Computed values

r²SCAN gives SrAu4As2 in R-3m a heat of formation of -0.34 eV atom⁻¹.
r²SCAN+rVV10 gives Br6Cs2Mo in No. 139 a heat of formation of -1.39 eV atom⁻¹.
r²SCAN gives Ba8S16SiTi3 in No. 8 a heat of formation of -2.07 eV atom⁻¹.
r²SCAN predicts that PPdY in No. 194 has a heat of formation of -1.38 eV atom⁻¹.
r²SCAN gives Cs4Pd7H4 in P-3m1 a heat of formation of -0.20 eV atom⁻¹.
r²SCAN gives AgO3P in No. 14 a heat of formation of -1.67 eV atom⁻¹.
r²SCAN+rVV10 gives F6Kr2NaTa in No. 225 a heat of formation of -2.76 eV atom⁻¹.
r²SCAN predicts that MgN2Ta in No. 194 has a heat of formation of -1.30 eV atom⁻¹.
PBEsol gives LiPtCu2 in P4/mmm a heat of formation of -0.25 eV atom⁻¹.
r²SCAN+D3 predicts that BeCH4Br2 in No. 40 has a heat of formation of -0.58 eV atom⁻¹.
vdW-DF-cx predicts that BeC2SiTh in No. 156 has a heat of formation of -0.26 eV atom⁻¹.
r²SCAN+rVV10 gives La3Th in No. 223 a heat of formation of 0.16 eV atom⁻¹.
r²SCAN+rVV10 gives Nb2PdTe6 in No. 12 a heat of formation of -0.47 eV atom⁻¹.
r²SCAN+rVV10 predicts that NiTe in No. 160 has a heat of formation of -0.21 eV atom⁻¹. As measured, NiTe (P63/mmc) has a formation enthalpy of -39 kJ/mol (298 K).
r²SCAN gives Ni2YZn in No. 225 a heat of formation of -0.23 eV atom⁻¹.
r²SCAN+rVV10 predicts that CsI3Pb in No. 194 has a heat of formation of -1.16 eV atom⁻¹. When CsI3Pb (Pnma) is measured, the formation enthalpy is -538.9 kJ/mol (solution calorimetry in DMSO).
r²SCAN gives Al3Li2NO4 in No. 166 a heat of formation of -2.66 eV atom⁻¹.
r²SCAN+rVV10 predicts that Bi7Na8PdSb2 in No. 123 has a heat of formation of -0.36 eV atom⁻¹.
r²SCAN predicts that F4Lu2O2 in No. 2 has a heat of formation of -3.57 eV atom⁻¹.
vdW-DF3-opt2 predicts that BaCa7Br8F8 in Pmm2 has a heat of formation of -3.15 eV atom⁻¹.
r²SCAN predicts that SnV3 in No. 223 has a heat of formation of -0.15 eV atom⁻¹. In experiments on SnV3 (Pm-3n), the formation enthalpy is -66.9 kJ/mol (cubic, 298 K).
r²SCAN gives KNaB10C2 in P4/nmm a heat of formation of -0.20 eV atom⁻¹.
r²SCAN+rVV10 gives BeCu2F6 in No. 62 a heat of formation of -2.35 eV atom⁻¹.
optB86b-vdW predicts that ClNbO2 in No. 11 has a heat of formation of -2.41 eV atom⁻¹.